{"compound": "Ca4Th3UN8", "space_group": "R-3m", "method": "r²SCAN", "magnetic moment [μ_B/atom]": 0.10}
{"compound": "Ca2MgSn3Te6", "space_group": "C2/m", "method": "r2SCAN+rVV10", "stiffness matrix element C44 [GPa]": 45.0, "stiffness matrix element C55 [GPa]": 20.7, "stiffness matrix element C66 [GPa]": 17.4, "stiffness matrix element C15 [GPa]": 11.9, "stiffness matrix element C25 [GPa]": -5.9, "stiffness matrix element C35 [GPa]": -6.1}
{"compound": "Sr3MgSi2O8", "space_group": "P-3m1", "expt.": "Sr3MgSi2O8 (P21/c): formation enthalpy -1058.9 kcal/mol (298 K)", "method": "r²SCAN", "E_f [eV atom⁻¹]": -3.25}
{"compound": "orthorhombic TiOF₂", "space_group": "C222₁, no. 20", "expt.": "TiOF2 (cubic, Pm-3m): band gap 2.97 eV (powder, UV-Vis diffuse reflectance)", "method": "HSE06", "calculated Eg^dir [eV]": 5.04, "calculated E_gap with SO coupling [eV]": 5.04}